Computed values

cubic MgPb2TeO6, (001) biaxial strain, ε = +1.5% | AM05 | average electron effective mass: 0.47 m0
GaAlAsSb (P3m1), under biaxial strain of +1.6% in the (0001) plane, other dimensions fixed | DFT (LDA) | elastic strain energy: 6.249 meV atom⁻¹ | ⟨σ∥⟩ (tension positive): 2.412 GPa
VSnS4 (P3m1) | r2SCAN+rVV10 | magnetization M: 0.2 μB per atom
rock-salt SrS (Fm-3m) | LAK (remark: without LO-TO splitting) | highest phonon wavenumber at q = 0 (without LO–TO splitting): 185 cm⁻¹; vs experimental value: zone-centre TO phonon = 185 cm⁻¹
CdO (F-43m) | PBE0 | calculated energy gap: 1.6 eV; vs experimental value: CdO (Fm-3m): optical gap = 2.3 eV (direct)
HfSiO4 (R-3m) | LDA+U | directionally averaged hole effective mass (harmonic mean): 0.931 m0
AuSbV2O7 (C2) | PET-MAD-S 1.6+D3(BJ) (machine-learned potential) | K0: 36 GPa
double perovskite Ba2CoMoO6 | DFT-PBE | DOS within ~0.2 eV of EF: 0.464 states/eV per atom | DOS spin polarization near EF: -99.97 % | largest local spin magnetic moment μ_spin: 2.586 μ_B; vs experimental value: ordered moment = 2 μB (for Co, 4 K, neutron diffraction)